DFT results

crystal	symmetry	method	atomic volume [Å³ per atom]	experiment
Sc6SnAs2S3	C2/m	DFT-r2SCAN	19.9	-
Sc5Ni2Si	I4/mcm	DFT-r2SCAN	18.5	-
LaIrSnH2	P6_3/mmc	DFT-r2SCAN	15.8	-
Rb2CoI4	P2_1/m	r2SCAN+U+rVV10	42.1	volume 43.51 Å³/atom (diffraction)
PdCuAuIn	Pmmm	DFT-r2SCAN	16.0	-
CoPt2Te6	C2/m	r2SCAN+rVV10	26.1	-
PtRh5Te12	C2/m	r2SCAN+rVV10	25.1	-
Sc2O2IBr	C2/m	r2SCAN+rVV10	20.9	-